First-principles data

According to HSE12s, fct iron platinum (+3% uniaxial deformation along [100]) has a V/N of 15.0 Å3/atom. Experiment gives unstrained FePt (P4/mmm) a volume of 13.70 Å³/atom (diffraction).

At the AK13 level, MgGa2HfO6 in R3 (-1.2% uniaxial deformation along [11-20]) shows a calculated Eg (direct) of 4.839 eV.

At the r²SCAN level, BAl3N2P2 in P3m1 shows an average DOS within approximately ±0.2 eV of the Fermi level of 0.092 states/eV per atom.

At the LDA level, K2LaYTe4 in P2/m shows a V/N of 34.3 Å3/atom.

At the PBEsol level, LiYSSe in R3m shows a formation enthalpy of -1.82 eV/atom.

At the SOGGA11-X level, wurtzite-derived Mg2PN3 (-1% uniaxial deformation along [001]) shows a calculated Eg (direct) of 8.046 eV.

At the r²SCAN level, Ca2OsO6 in P-3 shows a V/N of 11.7 Å3/atom.

At the HSE06 level, TiPt2Ni in P4/mmm shows a formation enthalpy of -0.87 eV/atom.